Simulation summary

Calculations on VCl3 (R-3c) with AM05 (remark: doubtful: it includes the strain energy of another functional's geometry) yield a formation energy per atom of -1.09 eV atom⁻¹. When VCl3 (R-3) is measured, the formation enthalpy is -580.8 kJ/mol (298 K, standard value quoted from the CRC Handbook).

Calculations on MgHfPtZn (F-43m) (+1.5% biaxial strain in the (001) plane, other dimensions held) with r2SCAN meta-GGA yield an average distance from each atom to its closest neighbor of 2.827 Å, a shortest Hf–neighbor distance in the first coordination shell of 2.827 Å and a largest Hf–ligand distance in the first coordination shell of 2.827 Å.

Calculations on FeCo2AlC (P4/mmm) with PBEsol+SOC yield a DOS within ~0.4 eV of EF of 0.906 states/eV per atom, a highest spin magnetic moment among all atomic sites of 0.449 Bohr magnetons and a largest single-atom μ_orb (magnitude) of 0.036 Bohr magnetons.

With PET-MAD-S 1.6+D3(BJ) (machine-learned potential), we obtain for NaK2Rb2F5 (C2/m) a GH of 16.99 GPa, an aggregate Young's modulus Y (VRH) of 43.74 GPa, an isotropic Poisson ratio (VRH) of 0.288, a polycrystalline longitudinal elastic wave velocity vl of 4.152 km s⁻¹, a speed of sound (shear waves, polycrystal) of 2.267 km s⁻¹ and an elastic Debye temperature θD of 284.9 K.

Calculations on BaAl2O4 (C2) with DFT (PBEsol) yield a static εr of 16.4.

With r2SCAN meta-GGA, we obtain for CdHg2Zn3Te6 (P3m1) a calculated smallest direct gap of 0.417 eV.

With HSE06 hybrid DFT, we obtain for PtCoNi2Si2 (P4mm) (at the lattice parameters of PtPdNi2Si2) a DOS within ~0.2 eV of EF of 0.125 states/eV per atom, a spin polarization ratio near the Fermi energy of 35.22 % and a highest spin magnetic moment among all atomic sites of 1.508 Bohr magnetons.

Calculations on ordered Sn0.2Si0.8C (I-4) with DFT (PBEsol) yield a cell volume per atom of 11.3 A^3/atom.

Calculations on ZrNiCuAl (P-6m2) with PBEsol+DMFT (remark: doubtful: differences from other cells or methods may come from unequal k-meshes, smearings or other settings) yield a maximum long-time d-shell magnetic moment in the paramagnetic phase of 0.063 Bohr magnetons, a largest instantaneous d-shell magnetic moment of 1.006 Bohr magnetons and a mass enhancement m*/m of 1.087.

Calculations on Cd5HgO6 (C2/m) with SevenNet-l3i5 (machine-learned potential) (remark: without LO-TO splitting) yield an ω_max(Γ) of 391 1/cm.

With DFT (PBEsol), we obtain for AgGa2Ge (P4/mmm) a compression modulus of 77 GPa.

Calculations on InGaPBi (Cc) with DFT (PBEsol) yield a lowest q = 0 optical phonon frequency ν_opt (minus sign if imaginary) of 37.62 1/cm.